Within r2SCAN+U, TiVO4 (space group P21) (remark: the magnetic order is undecided) is found to have a net spin moment of 0.17 Bohr magnetons per atom.
KCd4Bi3 (space group P4/mmm) was studied in DFT (r2SCAN), where its net spin moment equals 0.00 Bohr magnetons per atom.
Within r2SCAN+rVV10, LiDyS2 (space group P-3m1) (remark: 4f moments left out) is found to have a net spin moment of 0.00 Bohr magnetons per atom.
Within DFT (r2SCAN), antiperovskite Ni3ZnN is found to have a net spin moment of 0.00 Bohr magnetons per atom.
La3BiSe3 (space group Pm-3m) was studied in r2SCAN+rVV10, where its net spin moment equals 0.00 Bohr magnetons per atom.
Within hybrid DFT (HSE06), MnCr2S4 (space group P63mc) is found to have a net spin moment of 0.86 Bohr magnetons per atom. As measured, MnCr2S4 (Fd-3m) has a net moment of 0.176 μB/atom (roughly, in a non-collinear structure of the Yafet–Kittel type, at 1.8 K, by SQUID magnetometry, on a single crystal).
Within r2SCAN+U, Sr2CrWO6 (space group C2/m) is found to have a net spin moment of 0.00 Bohr magnetons per atom.
Within DFT (r2SCAN), Fe3Ga3O6(BO3)2 (space group P21/m) is found to have a net spin moment of 0.00 Bohr magnetons per atom.
Zr2Al3C4 (space group P3m1) was studied in DFT (r2SCAN), where its net spin moment equals 0.00 Bohr magnetons per atom.
Within DFT (r2SCAN), DyAuSi (space group P-6m2) (remark: 4f moments left out) is found to have a net spin moment of 0.00 Bohr magnetons per atom.
TiIrZnAl (space group F-43m) was studied in r2SCANh, where its net spin moment equals 0.00 Bohr magnetons per atom.
Within r2SCAN+rVV10, Na2HgGeSe4 (space group I-4) is found to have a net spin moment of 0.00 Bohr magnetons per atom.